Simulation summary

Task: estimate the optB86b-vdW result for BaSiP$_2$O$_8$ in C2/m.
Answer: calculated smallest direct gap 5.590 eV

Q: What does HISS give for CsNaPdO2 in C2/m?
A: The calculated smallest direct gap is 2.900 eV.

Task: estimate the WC result for Pb$_2$TlCsCl$_6$ in R3.
Answer: calculated smallest direct gap 2.655 eV

Task: estimate the HSE06 hybrid DFT result for In$_2$CH$_2$ in P$\bar{3}$m1.
Answer: calculated smallest direct gap 1.795 eV, elastic constant C11 114.4 GPa, elastic constant C12 30.53 GPa, elastic constant C13 0.47 GPa, elastic constant C33 5.01 GPa and elastic constant C44 0.27 GPa

Q: What does DD-PBE0 give for AlBNP in P3m1 (-3% strain along [1$\bar{1}$00], no Poisson relaxation)?
A: The calculated smallest direct gap is 2.086 eV.

Task: estimate the mBJ result for B$_3$N$_2$P in I$\bar{4}$m2 ((110) plane strained biaxially by -1.5%).
Answer: calculated smallest direct gap 2.494 eV

Q: What does r2SCAN meta-GGA give for PbAl$_2$BaO$_6$ in R$\bar{3}$?
A: The calculated smallest direct gap is 3.422 eV.

Task: estimate the DFT (PBEsol) result for Zn$_2$CdMgSe$_2$S$_2$ in C2 ((001) plane strained biaxially by -0.75%).
Answer: calculated smallest direct gap 1.633 eV

In experiments on unstrained YNbO4 (C2/c), the band gap is 4.4 eV (transmittance).
Task: estimate the GLLB-SC result for tetragonal YNbO4 in I41/a (+1.6% biaxial strain in the (001) plane).
Answer: calculated smallest direct gap 6.633 eV

Task: estimate the revTPSS result for ordered CdS0.25Se0.25Te0.5 in P3m1, trigonal.
Answer: calculated smallest direct gap 0.331 eV

Experiment gives Zn3CdO4 (alloy, P63mc) a band gap of 2.46 eV (film, near-band-edge luminescence).
Task: estimate the r2SCAN meta-GGA result for Zn$_3$CdO$_4$ in P$\bar{4}$m2.
Answer: calculated smallest direct gap 0.640 eV

Experiment gives unstrained ZnO (wurtzite, P63mc) a band gap of 3.37 eV (bulk).
Task: estimate the DD-r2SCANH result for wurtzite zinc oxide (shear strain of +3% between the [1$\bar{1}$00] and [11$\bar{2}$0] directions).
Answer: calculated smallest direct gap 3.234 eV

Task: estimate the HSE06 hybrid DFT result for Y2SnS4 in C2/m.
Answer: calculated smallest direct gap 2.205 eV

Task: estimate the HLE17 result for monoclinic AgCNS (under 4 GPa pressure).
Answer: calculated smallest direct gap 3.388 eV

Task: estimate the r2SCAN50 result for Ag2HgSnTe4 in I-42m.
Answer: calculated smallest direct gap 2.510 eV

Task: estimate the HSE06 hybrid DFT result for AlIn$_2$As$_2$P in Cm.
Answer: calculated smallest direct gap 1.478 eV

Task: estimate the r2SCAN meta-GGA result for Ir4Sb4Se3S in R3 (on the lattice of Ir4Bi4Se3S).
Answer: calculated smallest direct gap 1.649 eV

Task: estimate the SCAN result for Al$_5$GaAs$_5$Sb in P3m1.
Answer: calculated smallest direct gap 0.412 eV

Task: estimate the HSE06 hybrid DFT result for Pb$_2$MgS$_2$Se in I4/mmm (under 8 GPa pressure).
Answer: calculated smallest direct gap 1.429 eV

Experiment gives CuInSe2 (I-42d) a band gap of 1.0 eV (chalcopyrite, direct).
Task: estimate the r2SCAN0 result for alpha-copper indium diselenide.
Answer: calculated smallest direct gap 1.619 eV

Q: What does HSE06 hybrid DFT give for calcium sulfate in Pmn2$_1$?
A: The calculated smallest direct gap is 8.368 eV.

As measured, TeO2 (alpha-TeO2 (paratellurite), P41212) has a smallest direct gap of 3.79 eV (powder, diffuse reflectance spectroscopy).
Task: estimate the HSE06+D3(BJ) result for TeO2 in Pmc21.
Answer: calculated smallest direct gap 4.723 eV

Q: What does DFT-LDA give for TaTl$_2$FrO$_4$ in I$\bar{4}$2m?
A: The calculated smallest direct gap is 1.518 eV.

Q: What does HSE06 hybrid DFT give for AuLuOS in Cmme (constrained to the LaAuOS lattice)?
A: The calculated smallest direct gap is 1.176 eV.